Calculated properties

[HSE06+D3(BJ)] LiGe2N3(110) surface (Cmc21), film thickness 4.8 Å: calculated band-gap energy = 3.42 eV [observed: bulk LiGe2N3 (Cmc21): band gap 3.9 eV (powder, diffuse reflectance)]
[WC] SnPtSe4, 2D slab: calculated band-gap energy = 0.87 eV
[r²SCAN+D3(BJ)] Bi4S3Se3 (C2/m): calculated band-gap energy = 0.55 eV
[HSEsol] ScInN2(11-20) surface (P3m1), film thickness 7.1 Å: calculated band-gap energy = 2.33 eV
[GGA-PBEsol] NaLi2Sc3N3Cl3 (Cm): calculated band-gap energy = 3.48 eV
[GGA-PBEsol] ScInAl2N4 (P2/m): calculated band-gap energy = 1.81 eV
[GGA-PBE] In3AlGa2Zn3O12 (Cm): calculated band-gap energy = 1.41 eV
[LDA+U] manganese metastannate (R3c) (remark: not the ground state): calculated band-gap energy = 0.00 eV
[GGA-PBE] ilmenite zinc tin trioxide: calculated band-gap energy = 1.51 eV [observed: band gap 3.7 eV (powder, optical absorption)]
[GGA-PBE] CdAs(001) surface (Pbca), film thickness 8.2 Å: calculated band-gap energy = 0.67 eV
[GGA-PBEsol] titanium orthosilicate (Cmmm): calculated band-gap energy = 1.08 eV
[HSE06@PBE] CSi3 (P3): calculated band-gap energy = 0.93 eV
[GGA-PBE] HfZr2NbN4(11-20) surface (P-6m2), film thickness 6.2 Å: calculated band-gap energy = 0.00 eV
[LDA] chalcopyrite-type zinc germanium diphosphide(110) surface, film thickness 7.8 Å: calculated band-gap energy = 0.64 eV [observed: bulk ZnGeP2 (chalcopyrite, I-42d): band gap 2.2 eV (0 K, direct)]
[GGA-PBEsol] Nb2VCN2(110) surface (I4/mmm), film thickness 4.3 Å: calculated band-gap energy = 0.00 eV
[r²SCAN] Pb4TeSSe2 (P4mm): calculated band-gap energy = 0.52 eV